{"formula": "Cl5Li4Y", "sg": "P6_3/mmc", "xc": "DFT-r2SCAN", "shear modulus [GPa]": 28.1, "Young's modulus [GPa]": 68}
{"formula": "Zr2Si", "sg": "I4/mcm", "xc": "DFT-r2SCAN", "shear modulus [GPa]": 95, "Young's modulus [GPa]": 230}
{"formula": "BHf2Se", "sg": "P6_3/mmc", "xc": "DFT-r2SCAN", "shear modulus [GPa]": 108.8, "Young's modulus [GPa]": 261}
{"formula": "O6PbSb2", "sg": "P-31m", "xc": "DFT-PBE", "shear modulus [GPa]": 43, "Young's modulus [GPa]": 111}
{"formula": "GeLi2MgO4", "sg": "P2/c", "xc": "DFT-r2SCAN", "shear modulus [GPa]": 90.6, "Young's modulus [GPa]": 220}
{"formula": "K2PtTe2", "sg": "Immm", "xc": "DFT-r2SCAN", "shear modulus [GPa]": 12, "Young's modulus [GPa]": 30}
{"formula": "HoOCl", "sg": "Pmmn", "xc": "r²SCAN+rVV10", "shear modulus [GPa]": 20, "Young's modulus [GPa]": 51}
{"formula": "CrSiO3(OH)", "sg": "Pm", "xc": "DFT-r2SCAN", "shear modulus [GPa]": 161, "Young's modulus [GPa]": 386}
{"formula": "Cl6FLi4V", "sg": "F-43m", "xc": "r²SCAN+U", "shear modulus [GPa]": 7, "Young's modulus [GPa]": 21}
{"formula": "FeSi", "sg": "Pm-3m", "xc": "DFT-PBE", "shear modulus [GPa]": 111, "Young's modulus [GPa]": 287, "experimental value": "FeSi (P213): shear modulus 116.5 GPa (ultrasonic interferometry with synchrotron X-rays), Young's modulus 310 GPa"}
{"formula": "GdRh3B", "sg": "Pm-3m", "xc": "DFT-r2SCAN", "shear modulus [GPa]": 89.3, "Young's modulus [GPa]": 232}
{"formula": "NiRe2Ru", "sg": "Cmcm", "xc": "DFT-r2SCAN", "shear modulus [GPa]": 171, "Young's modulus [GPa]": 441}